hybrid DFT (HSE06) predicts that the (110) surface of V4MoIr5 in P4/mmm (3.9 Å film) has a calculated band gap of 0.00 eV.
r2SCAN+rVV10 gives Sn₄Sb₃AsS₂Te₈ in Cm a calculated band gap of 0.20 eV.
r2SCAN+rVV10 gives a Ni₂SeTe₂(0 0 1) slab in P-1 (14.9 Å film) a calculated band gap of 0.00 eV.
DFT-PBEsol gives a Pb₃S₂I₂(1 1 0) slab in C2/m (12.3 Å film) a calculated band gap of 1.65 eV.
r2SCAN+SOC predicts that a TiRuRhZn(1 1 0) slab in F-43m (8.5 Å film) has a calculated band gap of 0.00 eV.
hybrid DFT (HSE06) predicts that Sn₂ZnO₃ in Pmn2₁ has a calculated band gap of 1.94 eV.
hybrid DFT (HSE06) predicts that Ta2Mo3 in P4/mmm has a calculated band gap of 0.00 eV.
DFT (r2SCAN) gives the (11-20) face of millerite (NiS) (18.8 Å film) a calculated band gap of 0.00 eV. Experimentally, bulk NiS (hexagonal NiAs-type, low-temperature phase, P63/mmc) has a band gap of 0.15 eV (single crystal, optical reflectivity).
hybrid DFT (HSE06) gives MgCdZnSe₂S in C2 a calculated band gap of 2.63 eV.
r2SCAN+D3(BJ) predicts that a sheet of ScTe3 in Cmcm (1 layer) has a calculated band gap of 0.00 eV.
hybrid DFT (HSE06) predicts that a PbTe(11-20) slab in P6₃/mmc (11.2 Å film) has a calculated band gap of 0.30 eV. In the lab, bulk PbTe (Fm-3m) shows a band gap of 0.31 eV (direct).
DFT-PBEsol predicts that Au₂AgCuIn in R3m has a calculated band gap of 0.00 eV.
DFT (r2SCAN) predicts that the (10-10) surface of Ti10Sn7 in P-31m (14.1 Å film) has a calculated band gap of 0.00 eV.
hybrid DFT (HSE06) gives a Ni₃CuAl₂(1 0 0) slab in Cmmm (6.9 Å film) a calculated band gap of 0.00 eV.
SCAN+rVV10 predicts that the (110) surface of TiRhAs in F-43m (4.1 Å film) has a calculated band gap of 0.41 eV.
DFT (LDA) gives TiVSi4 in C2/m a calculated band gap of 0.00 eV.
hybrid DFT (HSE06) gives La2YCu3O6 in C2/m a calculated band gap of 3.88 eV.
DFT-PBEsol predicts that LiScRu2O6 in Pmc21 has a calculated band gap of 0.00 eV.
B3PW91 predicts that CsNaZnS₂ in C2/c has a calculated band gap of 3.90 eV.
r2SCAN+D3(BJ) gives Sn3S2Se4 in C2/m a calculated band gap of 1.10 eV.
OFR2 gives Ni₆Co₃Cu₂Al in Immm a calculated band gap of 0.00 eV.
DFT-PBEsol gives a monoclinic EuI₂(0 1 0) slab (8.1 Å film) (remark: doubtful) a calculated band gap of 0.83 eV.
DFT (r2SCAN) gives ScNiAl₄ in P2₁/m a calculated band gap of 0.00 eV.
hybrid DFT (HSE06) predicts that a KTlI₂(11-20) slab in R-3m (4.9 Å film) has a calculated band gap of 4.26 eV.